Compound  Symmetry  System  Theory  Volume per atom [Å^3/atom]  experiment
NiPZr2  No. 11  +1.6% biaxial strain in the (001) plane  MACE-MPA-0 (machine-learned potential)  16.9  -
TaNb2TiCo8  P3m1  +0.5% uniaxial strain along [0001]  DFT (PBE)  12.6  -
CdHgSeTe  No. 160  +0.5% uniaxial strain along [0001]  Stillinger-Weber (force field)  31.0  -
Ge5Si9  No. 5  +0.8% biaxial strain in the (001) plane  GFN1-xTB (tight binding)  23.0  -
BaC2CaO6  No. 166  -  DFT (PBEsol)  13.9  BaC2CaO6 (P21): volume = 13.45 Å³/atom (diffraction)
Br3Mg2PPb  No. 123  -  DFT-LDA  25.4  -
sodium tetrafluoroscandate  No. 166  -  DFT-LDA  11.3  NaScF4 (P31): volume = 12.50 Å³/atom (293 K, diffraction)
Ba2O6SnTi  No. 123  +3% biaxial strain in the (001) plane  DFT (PBE)  14.5  -
MoReSTe3  No. 156  at 2 GPa  r2SCAN+D3(BJ)  22.0  -
alpha-Si3N4  P31c  +0.8% biaxial strain in the (11-20) plane  PET-MAD-S 1.6+D3(BJ) (machine-learned potential)  10.5  unstrained Si3N4 (P31c): volume = 10.49 Å³/atom (diffraction)
SrCaTiSnO6  I-4  -  DFT (PBE)  12.6  -
KBiHf2O6  Amm2  -  r2SCAN meta-GGA  14.0  -